DFT results

At the r²SCAN level, BiLi$_2$SbS$_4$ in Pmma (at a pressure of 0.5 GPa) shows a volume per atom of 20.6 Å^3/atom.
At the LDA level, iron nickel boride (FeNiB) in Ima2 shows a magnetization M of 0.63 μB/atom.
At the LDA level, BeAl intermetallic in P$\bar{6}$m2 shows a length of lattice vector a of 2.696 Å, a c-axis length of 3.934 Å, a mass density of 2.413 g/cm^3, an average nearest-neighbour interatomic distance of 2.508 Å and a shortest Al nearest-neighbor distance of 2.508 Å.
At the PBE+D3(BJ) level, ordered Ga$_{0.5}$Al$_{0.5}$N in P3m1 shows an electron effective mass of 0.24 mₑ.
At the PBE level, sodium ytterbium selenide (NaYbSe$_2$) in R$\bar{3}$m (remark: without LO-TO splitting) shows a highest optical phonon frequency at Γ of 182 1/cm. Measurements on NaYbSe2 (R-3m) find a highest zone-centre phonon of 172.8 cm⁻¹ (single crystal, 3.3 K, Raman).
At the PBE+D3(BJ) level, GaAlB2N4 in P-6m2 (at 1 GPa) shows a volume per atom of 11.0 Å^3/atom.
According to PBEsol, sodium cobalt chloride (NaCoCl$_3$) in Cmcm ((001) in-plane biaxial strain of +1.6%) has a volume per atom of 19.6 Å^3/atom.
At the PBE level, PtNi$_3$Al$_4$ intermetallic in R3 shows a volume per atom of 13.1 Å^3/atom.